Crystal & Space group & System & Method & Computed E$_{g}$^dir [eV] & lab value \\
\hline
PbCdSSe & R3m & - & r2SCAN+D3(BJ) & 1.278 & - \\
SrHgPBr & Pmm2 & - & PBE+D3 & 0.987 & - \\
Mg3ZnS4 & P3m1 & - & HSE06@PBE & 4.003 & - \\
CdI2-type PtO$_{2}$ & - & +3.6% biaxial strain in the (0001) plane & r2SCAN & 1.988 & - \\
ferroelectric orthorhombic HfO$_{2}$ & - & +3% biaxial strain in the (001) plane, other dimensions held & HSE06@PBE & 6.608 & unstrained HfO2 (monoclinic, P21/c): smallest direct gap = 5.61 eV (powder, 300 K, diffuse reflectance) \\
Cu2ZnTiS4 & #121 & - & PBE0 & 2.618 & - \\
In$_{2}$Si$_{2}$O$_{7}$ & C2/m & -2.4% uniaxial strain along [100] & GLLB-SC & 5.627 & - \\
In$_{3}$GaSe$_{4}$ & P3m1 & +2% biaxial strain in the (0001) plane & r2SCAN+D4 & 0.390 & - \\
InGaS$_{2}$ & - & ultrathin sheet, +1% uniaxial strain along a shortest lattice vector, other dimensions held & PBE0@PBE & 3.382 & - \\
Rb$_{2}$MgZnF$_{6}$ & P4/mmm & +0.75% biaxial strain in the (001) plane & HSE06@PBE & 8.157 & - \\
HfGeSiS$_{6}$ & P2 & - & r2SCAN & 1.824 & - \\
CdI2-type SnSe$_{2}$ & - & -1.5% uniaxial strain along [1-100] & HSE06@PBE & 1.617 & unstrained SnSe2 (CdI2 type, P-3m1): smallest direct gap = 1.97 eV (single crystal, 77 K, allowed direct transitions, optical absorption edge) \\
Ge$_{2}$TeSe & Pmc2$_{1}$ & - & LDA & 0.405 & - \\
GeCSi$_{10}$ & Cm & +1.12% shear strain between [010] and [001] & r2SCANh & 0.599 & - \\
CdHfO$_{3}$ & C2/m & - & PBEsol & 2.899 & - \\
PtPdSe2S2 & - & sheet, +1.5% uniaxial strain along a shortest lattice vector & HSE06@PBE & 2.321 & - \\
InAl$_{2}$BN$_{4}$ & Cm & - & PBE0@PBE & 3.665 & - \\
B1 MgSe & - & +2.4% biaxial strain in the (111) plane, other dimensions held & HSE06@PBE & 3.110 & unstrained MgSe (zinc blende, F-43m): band gap = 4.05 eV (300 K) \\
Ga$_{3}$AlN$_{4}$ & P$\bar{4}$3m & +3% biaxial strain in the (110) plane & LDA & 1.990 & Ga3AlN4 (alloy, P63mc): band gap = 3.95 eV (film, 106 nm, 300 K, spectroscopic ellipsometry) \\
La$_{3}$ScO$_{6}$ & P3m1 & - & LDA & 3.383 & - \\
WMoS$_{2}$Se$_{2}$ & Cm & - & HSE06@PBE & 1.809 & WMoS2Se2 (alloy, P63/mmc): optical gap = 1.74 eV (nanostructure, UV-Vis absorbance) \\
MgSn$_{5}$O$_{6}$ & P4mm & - & r2SCAN+D3(BJ) & 1.649 & - \\
Na$_{3}$As & P6$_{3}$/mmc & on the lattice of Na3Sb & HSE03 & 0.191 & - \\
NaCl-type RbBr & - & at 1 GPa & AM05 & 4.499 & RbBr (rocksalt, Fm-3m) at ambient pressure: band gap = 7.4 eV \\
Ba$_{2}$SeS & P4/mmm & +2.4% biaxial strain in the (001) plane & B3PW91 & 3.379 & - \\
B$_{6}$P & R$\bar{3}$m & +2% biaxial strain in the (10-10) plane, other dimensions held & HSE06@PBE & 3.444 & - \\
Bi$_{2}$InSbS$_{6}$ & - & ultrathin sheet & HSE06@PBE & 1.959 & - \\
ordered Ba0.5Sr0.5HfO3 & #121 & - & PBEsol & 3.888 & - \\
GeHf$_{2}$O$_{6}$ & C222 & - & PBE & 4.417 & - \\
NaTaSO$_{2}$ & P4/mmm & -1% biaxial strain in the (110) plane & GW (G₀W₀@PBE) & 2.277 & - \\
WSSe & - & ultrathin sheet & PBE0@PBE & 3.063 & - \\
BaSrFeH$_{6}$ & F$\bar{4}$3m & - & HSE06 & 3.389 & - \\